| compound | symmetry | case | method | remark | result | lab value |
|---|---|---|---|---|---|---|
| Nb4CoP | P4/mcc | - | GGA-PBEsol | - | calculated VBM–CBM gap 0.00 eV | - |
| Cu2ZnSiSSe3 | Cm | - | PET-OMat-S (machine-learned potential) | - | V/N 20.9 Å^3/atom | - |
| Sc3CoPt2 | P4/mmm | +1.5% biaxial strain in the (001) plane | OFR2 | doubtful | spin polarization ratio near the Fermi energy 25.02 %; largest on-site spin moment 1.170 μ_B | - |
| IrPtCu2Al2 | Fmm2 | - | BLYP | doubtful: it includes the strain energy of another functional's geometry | formation energy from the elements -0.21 eV per atom | - |
| MoSi3C4 | Fmm2 | Aem2 order | r²SCAN | - | formation energy from the elements 0.08 eV per atom | - |
| ZrSnPtSe6 | P3m1 | (0001) in-plane biaxial strain of +2% | HSE06+D3 | - | lattice strain Δd/d0 of the (0001) planes -2.031 % | - |
| Sr4Sn3Si | Pmm2 | - | PET-MAD-S 1.6 (machine-learned potential) | - | Voigt–Reuss–Hill shear modulus 23.97 GPa; E_VRH 58.67 GPa; ν_VRH 0.224; polycrystalline longitudinal sound velocity 3.821 km s⁻¹; speed of sound (shear waves, polycrystal) 2.280 km s⁻¹; Debye temperature ΘD from the average sound velocity 234.1 K | - |
| V3GaO8 | Cm | FM spin arrangement | GAM | - | magnetic moment 0.17 Bohr magnetons per atom | - |
| CrB-type ScSi | Cmcm | at 8 GPa | SCAN | - | density of electronic states g(E) within roughly 0.2 eV on either side of the Fermi level 0.462 states/eV per atom; average vF 4.768 10⁵ m/s | - |
| CAsF5N2OTe2 | P2_1/c | - | rVV10 | - | Voigt–Reuss–Hill shear modulus 6.17 GPa; E_VRH 16.74 GPa; ν_VRH 0.356 | - |
| rokühnite (H4FeO2Cl2) | - | - | GGA-PBEsol | - | V/N 11.8 Å^3/atom | volume 12.06 Å³/atom (diffraction) |
| Rb2CdGeO4 | I-4 | - | DFT-LDA | doubtful: it includes the strain energy of another functional's geometry | formation energy from the elements -1.82 eV per atom | - |